formula	space group	case	functional	remark	result	experiment
WRuO4	Cmmm	(100) surface, 13.5 Å film	PBE	-	DOS near EF (about ±0.2 eV) 0.534 states/eV per atom	-
ordered Mg0.5Cd0.5Cl2	#12	substitutional Li on the Cd site (Li_Cd), 1 out of 6	PBE+D3(BJ)	-	substitution energy E_sub 0.50 eV	-
ordered Mg0.4Zn0.6Te	#160	substitutional P on the Te site (P_Te) (site 4 of 5), 1 out of 20	RPBE	-	theoretical largest gap near EF 1.620 eV; theoretical energy of the lowest unoccupied state relative to the highest occupied state 0.000 eV	-
AuCu3Sn4	#164	(10-10) slab, 11.0 Å thin film	PBEsol	-	E_vac − EF 4.31 eV	-
ordered InP0.5Sb0.5	#160	substitutional Pb on the In site (Pb_In) (next to 1 P and 3 Sb), 1 out of 14	PBE	doubtful: it includes the strain energy of another functional's geometry	substitution energy E_sub 1.00 eV	-
InN	-	(110) film, about 8 Å thick, with Al for the outermost In	PBEsol	-	E_vac − EF 5.07 eV	-
Sc2GaN3	#71	(010) slab, 9.0 Å thin film	PBE	-	⟨dNN⟩ 2.171 angstrom; geometric slab thickness excluding atomic radii 6.807 angstrom; minimum interatomic distance 2.151 angstrom	-
Mg2CdZn2O5	#8	neutral vacancy on the Zn sublattice (V_Zn) (site 1 of 2), 30-site supercell, all Δμ = 0 relative to the elemental phases	MACE-MPA-0 (machine-learned potential)	-	formation energy E_f 4.61 eV	-
scheelite-type hafnium germanate	-	(001) slab, 5.3 Å thin film	revPBE	-	valence band maximum below the vacuum level 7.13 eV	-
niobium (Nb)	#229	(001) slab, 14.7 Å thin film	PBEsol	-	surface energy γ 2.59 J/m2	Nb (Im-3m): mean surface energy 2.1 J/m² (high temperature, printed temperature unit doubtful)
HfCd	-	(110)-cut slab, ~9 Å thick ({100} of the parent cubic lattice), outermost Cd replaced by Tl	PBEsol	-	E_vac − EF 4.05 eV	-
NbWSSe3	Pm	Cl substituting for Se (site 1 of 6), 16.7% Cl	PBE+D3(BJ)	doubtful	DOS near EF (about ±0.4 eV) 0.273 states/eV per atom	-
palladium monosilicide (PdSi)	#129	(001) slab, 15.1 Å thin film	PBEsol	-	E_vac − EF 4.26 eV	-
Sb2STe2	#12	two-dimensional crystal, 1-layer	PBE+D3(BJ)	-	cleaving energy 0.47 J/m2	-
LiNiO2	I41/amd	(001) surface, 6.3 Å film	PBE	-	E_vac − EF 4.93 eV	-
molybdenum sulfide selenide (MoSeS)	#164	neutral Mo-on-S antisite defect (Mo_S), (0001) biaxial strain ε = +3.6% (indexed on the ordered crystal's axes), 24 atoms per cell	LDA	-	total spin moment ms of the cell 1.982 μ_B; max. atomic spin moment ms 1.049 μ_B	-
ordered InP0.6As0.4	#44	(100) slab, 4.3 Å thin film	PBE	-	⟨dNN⟩ 2.538 angstrom; geometric slab thickness excluding atomic radii 2.865 angstrom; minimum interatomic distance 2.508 angstrom	-
ordered W0.5Mo0.5Se2	#59	two-dimensional crystal, 3 ML	PBE+D3(BJ)	-	theoretical electronic band gap 0.99 eV	W0.5Mo0.5Se2 (monolayer, P63/mmc): optical gap 1.63 eV (monolayer, 12 K, photoluminescence)
zinc silicon nitride (ZnSiN2)	#156	substitutional Ge on the N site (Ge_N) (next to 3 Si and 1 Zn), 1 out of 18	PBE	-	cell parameter a 3.121 angstrom; c 5.364 angstrom; average bond length at the dopant site (4 nearest neighbors) 2.251 angstrom; per-atom volume change ΔV/V0 5.283 %	-
Na2CdSnS4	#121	(001) slab, 6.6 Å thin film	PBE+D3(BJ)	-	E_vac − E_CBM 5.76 eV	-
Li5Mg	#187	(11-20) slab, 6.1 Å thin film	MEAM (force field)	-	surface energy γ 0.47 J/m2	-
ordered Ga0.5Al0.5N	#8	neutral interstitial Al (Al_i), supercell size: 36 atoms	PBEsol	-	largest atomic shift in the host crystal 1.124 angstrom	-
ordered CsI0.5Br0.5	#139	neutral I-on-Br antisite defect (I_Br), 32-atom simulation cell, -0.8% equibiaxial strain parallel to (001)	HSE06@PBE	-	theoretical largest gap near EF 5.184 eV; theoretical energy of the lowest unoccupied state relative to the highest occupied state 5.184 eV	-
Cu2O	Pn-3m	(111) surface, 7.5 Å film	CHGNet 0.3.0 (machine-learned potential)	-	surface energy γ 0.51 J/m2	-
ScAlO3	R3c	-	PBE	-	volume 10.1 A^3/atom	ScAlO3 (Pnma): volume 9.30 Å³/atom (diffraction)
CsTlI2Br	#123	-	LDA	-	volume 41.5 A^3/atom	-
TaRhTe4	#31	-	PBE+D3(BJ)	-	volume 25.1 A^3/atom	-
SnGeSi10	Cm	-	PBEsol	doubtful: it includes the strain energy of another functional's geometry	mixing enthalpy with respect to Imm2 GeSi5 and Imm2 SnSi5 5.019 meV atom⁻¹	-
Bi3SbTe6	Pm	sheet, 2 layers	HSE06@PBE	-	E_vac − E_CBM 4.23 eV	-
silver orthoborate (Ag3BO3)	#167	-	PBE	doubtful	c 14.44 angstrom	a = 9.878, c = 13.512 Å (diffraction)
2H-SiC	P63mc	neutral Si vacancy, 48-atom cell, C-rich	r2SCAN	doubtful: it includes the strain energy of another functional's geometry	formation energy E_f 7.38 eV	-
Mg2PCl	#160	substitutional Te on the Cl site (Te_Cl), (0001) biaxial strain ε∥ = +1.2% (ordered-cell indexing), 1 of 7 sublattice sites	PBEsol	doubtful: it includes the strain energy of another functional's geometry	substitution energy E_sub 1.60 eV	-